First-principles data

At the HSE06@PBE level, In2Ga3Al3N8 [Pm] (-2% biaxial strain in the (001) plane) shows a calculated smallest direct gap of 2.132 eV.

According to HSE06 hybrid DFT, a 2D form of PbSnO2 (-1.5% uniaxial strain along the shortest lattice vector) has a calculated smallest direct gap of 3.427 eV.

According to PBE0@PBE, Be3ZnO4 [I-42m] ((001) biaxial strain, ε = +1%) has a calculated smallest direct gap of 7.031 eV.

At the vdW-DF-cx level, BaSrTi2O6 (BST50) [P4/mmm] shows a calculated smallest direct gap of 2.035 eV. In experiments on BaSrTi2O6 (alloy, Pm-3m), the smallest direct gap is 3.96 eV (film, optical transmittance).

At the DFT (PBEsol) level, InGaAl4N6 [P3m1] shows a calculated smallest direct gap of 1.423 eV.

According to HSE06@PBE, zinc-blende aluminum antimonide ((111) biaxial strain, ε = +1%) has a calculated smallest direct gap of 1.981 eV. As measured, unstrained AlSb (zincblende, F-43m) has a smallest direct gap of 2.22 eV.

According to DFT (PBE), MgF2 [Imma] (started as Imma) has a calculated smallest direct gap of 6.485 eV. Measurements on MgF2 (P42/mnm) find an optical gap of 11.8 eV (single crystal, approximate one-photon absorption edge).

According to DFT (PBE), InAlGa2As4 [Cm] (fixed InAlGa2P4 cell) has a calculated smallest direct gap of 0.867 eV.

At the PBE+D3(BJ) level, W4S3Se5 [Cm] (Cm order with 45% unlike pairs) shows a calculated smallest direct gap of 1.258 eV.

At the HSE06 hybrid DFT level, WMoSSe3 [P3m1] shows a calculated smallest direct gap of 1.500 eV.

According to HSE06@PBE, GeZr2O6 [Immm] has a calculated smallest direct gap of 2.631 eV.

According to HSE06@PBE, Cs2ZnBr4 (cesium tetrabromozincate) [Pnma] (uniaxially strained by +1.5% along [010]) has a calculated smallest direct gap of 5.115 eV.

According to DFT-LDA, Zr3Si3N8 [R3] ((0001) biaxial strain, ε = -2.4%) has a calculated smallest direct gap of 2.432 eV.

At the HSE06 hybrid DFT level, AsI3 (arsenic triiodide) [P-31m] shows a calculated smallest direct gap of 2.549 eV.

According to B3PW91, PbCdS2 [Cm] has a calculated smallest direct gap of 2.194 eV.

At the GW (G₀W₀@PBE) level, Na2CuBr3 [P-3m1] shows a calculated smallest direct gap of 2.892 eV.

At the HSE06@PBE level, ZrSiO4 [I-4m2] shows a calculated smallest direct gap of 5.371 eV.

At the r2SCAN meta-GGA level, a 2D form of Mo2S3Se (εxx = +1.5%, other strain components zero, x ∥ shortest lattice vector) shows a calculated smallest direct gap of 1.622 eV.

At the DFT (PBEsol) level, BaS [P63/mmc] (+1.6% uniaxial strain along [1-100]) shows a calculated smallest direct gap of 2.264 eV. In experiments on unstrained BaS (NaCl type, Fm-3m), the smallest direct gap is 3.94 eV (single crystal, 2 K, direct gap at X point).

According to GLLB-SC, Ba2CaAs2 [Cmc2_1] ((001) biaxial strain, ε = +3.6%) has a calculated smallest direct gap of 2.322 eV.

At the HSEsol level, Y2InGaO6 [P-6m2] (P = 8 GPa) shows a calculated smallest direct gap of 4.445 eV.

According to DFT (PBEsol), high-temperature clinoenstatite (MgSiO3) [C2/c] has a calculated smallest direct gap of 4.621 eV. Experimentally, MgSiO3 (enstatite, Pbca) has a band gap of 8.8 eV (300 K, normal-incidence specular reflectance).

According to DFT (PBEsol), In2O3 (indium oxide) [C2/m] ((100) biaxial strain, ε = +2%) has a calculated smallest direct gap of 0.868 eV. As measured, unstrained In2O3 (Ia-3) has a band gap of 2.6 eV.

According to LDA (VWN), 4H-silicon carbide [P6_3mc] ((0001) biaxial strain, ε = +2.4%) has a calculated smallest direct gap of 3.192 eV. In the lab, unstrained SiC (3C, F-43m) shows a smallest direct gap of 6.0 eV (298 K).

According to PBE+D3, Ag2Se [Pn-3m] (remark: doubtful) has a calculated smallest direct gap of 1.454 eV. Experiment gives Ag2Se (P212121) a band gap of 0.2 eV (polycrystal).

According to DFT (PBE), ZrTiO4 (zirconium titanate) [P-4m2] (P = 6 GPa) has a calculated smallest direct gap of 2.431 eV. Experiment gives ZrTiO4 (alloy, Pbcn) at ambient pressure a band gap of 3.65 eV (diffuse reflectance at room temperature).

At the GW (G₀W₀@PBE) level, ε-FeSi [P213] (-1% biaxial strain in the (111) plane) shows a calculated smallest direct gap of 0.286 eV. Measurements on unstrained FeSi (P213) find a smallest direct gap of 0.08 eV (single crystal, 4.2 K, infrared reflectivity and THz spectroscopy).

According to DFT-LDA, TeBr2 (tellurium dibromide) [P4_2/mnm] (P = 1 GPa) has a calculated smallest direct gap of 0.579 eV.

At the DFT (PBE) level, Li2TiO3 [Immm] (+1.12% shear strain between [001] and [100]) shows a calculated smallest direct gap of 2.433 eV.

At the HSE06@PBE level, SnGeSe2 [Pmc2_1] shows a calculated smallest direct gap of 1.429 eV.

At the DFT (PBE) level, ScAlN2 [P3m1] shows a calculated smallest direct gap of 3.172 eV.

At the PBE+D3(BJ) level, GeSi3O8 [C2] ((001) biaxial strain, ε = -0.8%) shows a calculated smallest direct gap of 5.026 eV.